{"compound": "fcc CrH2", "method": "PET-OMat-S (machine-learned potential)", "remark": "not the ground state", "C44 [GPa]": 21.45, "isotropic Poisson ratio (VRH)": 0.420, "v_L (polycrystal) [km/s]": 6.186, "shear sound speed (polycrystalline) [km/s]": 2.301, "Debye characteristic temperature from elastic data [K]": 430.6}
{"compound": "Pd", "space_group": "Fm-3m", "method": "revPBE", "C44 [GPa]": 60.35, "measured": "C44 = 71.6 GPa (fcc)"}
{"compound": "WMo3N4", "space_group": "P-6m2", "method": "PET-OMAD-S (machine-learned potential)", "C44 [GPa]": 223.6}
{"compound": "S2Se2TeZn5", "space_group": "I-4m2, #119", "method": "Stillinger-Weber (force field)", "C44 [GPa]": 31.34, "isotropic Poisson ratio (VRH)": 0.339, "v_L (polycrystal) [km/s]": 5.046, "shear sound speed (polycrystalline) [km/s]": 2.492, "Debye characteristic temperature from elastic data [K]": 293.4}
{"compound": "AlBi2FeO6", "space_group": "R3, #146", "method": "MACE-MPA-0 (machine-learned potential)", "C44 [GPa]": 41.18, "isotropic Poisson ratio (VRH)": 0.299, "v_L (polycrystal) [km/s]": 4.591, "shear sound speed (polycrystalline) [km/s]": 2.456, "Debye characteristic temperature from elastic data [K]": 353.3}
{"compound": "NaCl-type LuSe", "method": "DFT (PBE)", "C44 [GPa]": 3.57, "isotropic Poisson ratio (VRH)": 0.379}
{"compound": "BiLi2NbO6", "space_group": "R-3, #148", "method": "MACE-MPA-0+D3(BJ) (machine-learned potential)", "C44 [GPa]": 81.47, "isotropic Poisson ratio (VRH)": 0.269, "v_L (polycrystal) [km/s]": 6.096, "shear sound speed (polycrystalline) [km/s]": 3.428, "Debye characteristic temperature from elastic data [K]": 501.4}
{"compound": "AsBiMnRh", "space_group": "P3m1, #156", "method": "PET-OMat-S (machine-learned potential)", "C44 [GPa]": 35.96, "isotropic Poisson ratio (VRH)": 0.346, "v_L (polycrystal) [km/s]": 3.373, "shear sound speed (polycrystalline) [km/s]": 1.636, "Debye characteristic temperature from elastic data [K]": 202.9}
{"compound": "BInP2", "space_group": "P3m1, #156", "method": "PET-OMat-S (machine-learned potential)", "C44 [GPa]": 45.32}
{"compound": "half-Heusler FeSbV", "system": "constrained to the NbFeSb lattice", "method": "DFT-LDA", "C44 [GPa]": 32.66, "isotropic Poisson ratio (VRH)": 0.338, "v_L (polycrystal) [km/s]": 5.101, "shear sound speed (polycrystalline) [km/s]": 2.522, "Debye characteristic temperature from elastic data [K]": 328.9}
{"compound": "Cs2AgSbI6", "space_group": "P4/mmm", "method": "PBE+D3", "remark": "doubtful", "C44 [GPa]": 7.41, "isotropic Poisson ratio (VRH)": 0.286, "v_L (polycrystal) [km/s]": 2.630, "shear sound speed (polycrystalline) [km/s]": 1.440, "Debye characteristic temperature from elastic data [K]": 134.6}
{"compound": "HfO6PbZn2", "space_group": "R3, #146", "method": "SevenNet-0 (machine-learned potential)", "C44 [GPa]": 46.01}
{"compound": "C3MoSi2", "space_group": "P63mc, #186", "method": "PET-OMat-S (machine-learned potential)", "C44 [GPa]": 68.40}
{"compound": "Cd4SSeTe2", "space_group": "P3m1", "method": "PET-OMat-S (machine-learned potential)", "C44 [GPa]": 12.45, "isotropic Poisson ratio (VRH)": 0.341, "v_L (polycrystal) [km/s]": 3.344, "shear sound speed (polycrystalline) [km/s]": 1.643, "Debye characteristic temperature from elastic data [K]": 173.0}
{"compound": "CdSSeZn", "space_group": "P3m1, #156", "system": "constrained to the HgZnSSe lattice", "method": "CHGNet 0.3.0+D3(BJ) (machine-learned potential)", "C44 [GPa]": 6.02, "isotropic Poisson ratio (VRH)": 0.422, "v_L (polycrystal) [km/s]": 3.558, "shear sound speed (polycrystalline) [km/s]": 1.306, "Debye characteristic temperature from elastic data [K]": 152.6}
{"compound": "GaAlSb2", "space_group": "P3m1", "method": "MACE-MPA-0 (machine-learned potential)", "C44 [GPa]": 22.83, "isotropic Poisson ratio (VRH)": 0.284, "Vickers hardness predicted by an empirical model [GPa]": 3.881, "v_L (polycrystal) [km/s]": 4.246, "shear sound speed (polycrystalline) [km/s]": 2.331, "Debye characteristic temperature from elastic data [K]": 249.4, "measured": "Al0.5Ga0.5Sb (alloy, F-43m): Knoop hardness = 335 kgf/mm² (polycrystal)"}
{"compound": "ordered GaTe0.5Se0.5", "space_group": "R3m, #160", "method": "PET-OMat-S+D3(BJ) (machine-learned potential)", "C44 [GPa]": 11.62, "isotropic Poisson ratio (VRH)": 0.237}
{"compound": "L12 NiPt3", "space_group": "Pm-3m, #221", "method": "DFT (PBE)", "C44 [GPa]": 120.5, "highest spin magnetic moment among all atomic sites [μ_B]": 0.781, "isotropic Poisson ratio (VRH)": 0.341, "v_L (polycrystal) [km/s]": 4.503, "shear sound speed (polycrystalline) [km/s]": 2.211, "Debye characteristic temperature from elastic data [K]": 302.7}
{"compound": "CGeSn2", "space_group": "P3m1, #156", "method": "MACE-MPA-0 (machine-learned potential)", "C44 [GPa]": 22.97, "isotropic Poisson ratio (VRH)": 0.337, "Vickers hardness predicted by an empirical model [GPa]": 3.607, "v_L (polycrystal) [km/s]": 4.016, "shear sound speed (polycrystalline) [km/s]": 1.990, "Debye characteristic temperature from elastic data [K]": 236.7}
{"compound": "ordered CdS0.5Te0.5", "space_group": "P3m1, #156", "method": "PBE+D3", "C44 [GPa]": 9.07, "isotropic Poisson ratio (VRH)": 0.386, "v_L (polycrystal) [km/s]": 3.419, "shear sound speed (polycrystalline) [km/s]": 1.474, "Debye characteristic temperature from elastic data [K]": 159.5}
{"compound": "Al2CuNi2", "space_group": "P3m1, #156", "method": "EAM (force field)", "C44 [GPa]": 17.91, "isotropic Poisson ratio (VRH)": 0.420, "v_L (polycrystal) [km/s]": 4.865, "shear sound speed (polycrystalline) [km/s]": 1.808, "Debye characteristic temperature from elastic data [K]": 247.5}
{"compound": "GaN2Y", "space_group": "P3m1, #156", "method": "MACE-MPA-0 (machine-learned potential)", "C44 [GPa]": 41.47, "isotropic Poisson ratio (VRH)": 0.337, "v_L (polycrystal) [km/s]": 5.324, "shear sound speed (polycrystalline) [km/s]": 2.643, "Debye characteristic temperature from elastic data [K]": 355.4}
{"compound": "trigonal Te", "method": "MACE-MPA-0 (machine-learned potential)", "remark": "doubtful: it relaxed to a cell whose proportions differ from the given one's by over 8%", "C44 [GPa]": 17.66, "isotropic Poisson ratio (VRH)": 0.389, "v_L (polycrystal) [km/s]": 2.914, "shear sound speed (polycrystalline) [km/s]": 1.242, "Debye characteristic temperature from elastic data [K]": 130.8, "measured": "C44 = 31.8 GPa (single crystal), Poisson's ratio = 0.33 (hexagonal), longitudinal speed of sound = 2610 m/s (hexagonal, 293 K), transverse speed of sound = 1.41 km/s (polycrystal, 98% dense, ultrasonic pulse-echo), Debye temperature = 153 K (low temperature limit)"}
{"compound": "Al2LaO6Y", "space_group": "P-3m1, #164", "method": "MACE-MPA-0+D3(BJ) (machine-learned potential)", "C44 [GPa]": 117.4, "isotropic Poisson ratio (VRH)": 0.352, "v_L (polycrystal) [km/s]": 6.672, "shear sound speed (polycrystalline) [km/s]": 3.192, "Debye characteristic temperature from elastic data [K]": 459.0}